{"formula": "hexagonal TaVC2", "sg": "P-6m2, no. 187", "xc": "GGA-PBE", "energy of formation [eV per atom]": -0.4}
{"formula": "fcc Ca", "case": "at 2 GPa", "xc": "GGA-PBEsol", "density of states within about 0.2 eV of the Fermi level [states/eV per atom]": 1.152, "mean Fermi velocity [10⁵ m/s]": 3.060, "Drude plasma energy (mean over directions) [eV]": 3.346, "resistivity times mean free path, ρλ (mean over directions) [10⁻¹⁶ Ω m²]": 12.93}
{"formula": "trigonal BV2", "sg": "P-3m1, no. 164", "xc": "r2SCAN meta-GGA", "bulk modulus [GPa]": 194}
{"formula": "trigonal MgZn2Te3", "sg": "P3m1, no. 156", "xc": "GGA-PBEsol", "volume [Å³ per atom]": 30}
{"formula": "chalcopyrite LiGaTe2", "sg": "I-42d, no. 122", "case": "at 1 GPa", "xc": "HSE06@PBE", "computed smallest direct gap [eV]": 2.644, "lab value": "LiGaTe2 (chalcopyrite, I-42d) at ambient pressure: band gap 2.31 eV"}
{"formula": "cubic Mg2Si", "sg": "Fm-3m, no. 225", "case": "-1.5% uniaxial strain along [001]", "xc": "LAK", "volume [Å³ per atom]": 21, "lab value": "unstrained Mg2Si (Fm-3m): volume 21.34 Å³/atom (diffraction)"}
{"formula": "cubic Sc4AsP3", "sg": "Pm-3m, no. 221", "xc": "PET-OMAD-S (machine-learned potential)", "bulk modulus [GPa]": 84}
{"formula": "tetragonal Pt2Si", "sg": "I4/mmm, no. 139", "case": "at 4 GPa", "xc": "GGA-PBEsol", "lattice constant a [Å]": 3.913, "lattice constant c [Å]": 5.892, "density [g/cm³]": 15.39, "mean distance to the nearest neighbour [Å]": 2.449, "shortest distance from Si to its first shell of neighbours [Å]": 2.449, "longest distance from Si to its first shell of neighbours [Å]": 2.449, "lab value": "Pt2Si (tetragonal, I4/mmm) at ambient pressure: a = 3.933, c = 5.91 Å; Pt2Si (α, ZrH2 type, I4/mmm) at ambient pressure: density 15.196 g/cm³ (at 34 at.% Si, X-ray density)"}
{"formula": "CdPbS2", "sg": "P-4m2", "xc": "GGA-PBEsol", "mean electron mass [electron masses]": 0.35}
{"formula": "ScAlN2", "sg": "P3m1", "case": "+2.4% biaxial strain in the (0001) plane", "xc": "AM05", "volume [Å³ per atom]": 12}
{"formula": "HfZr2CN2", "sg": "P-3m1", "xc": "PET-OMat-S (machine-learned potential)", "bulk modulus [GPa]": 229}
{"formula": "orthorhombic SiS2", "sg": "Ibam, no. 72", "xc": "MACE-MPA-0+D3(BJ) (machine-learned potential)", "volume [Å³ per atom]": 24, "lab value": "volume 24.65 Å³/atom (diffraction)"}
{"formula": "rosiaite-type CaSb2O6", "xc": "GGA-PBEsol", "lattice constant a [Å]": 5.270, "lattice constant c [Å]": 5.025, "density [g/cm³]": 5.215, "mean distance to the nearest neighbour [Å]": 2.048, "lab value": "a = 5.24, c = 5.022 Å (294 K, diffraction)"}
{"formula": "tetragonal SrCu2Ge2", "sg": "I4/mmm, no. 139", "xc": "DFT-LDA", "density of states within about 0.2 eV of the Fermi level [states/eV per atom]": 0.321}
{"formula": "cubic Na4I3Cl", "sg": "Pm-3m, no. 221", "xc": "GGA-PBE", "mean electron mass [electron masses]": 0.31}
{"formula": "rock-salt SrS", "sg": "Fm-3m", "case": "-0.75% biaxial strain in the (001) plane", "xc": "PBE+D3(BJ)", "volume [Å³ per atom]": 27, "lab value": "unstrained SrS (Fm-3m): volume 27.27 Å³/atom (diffraction)"}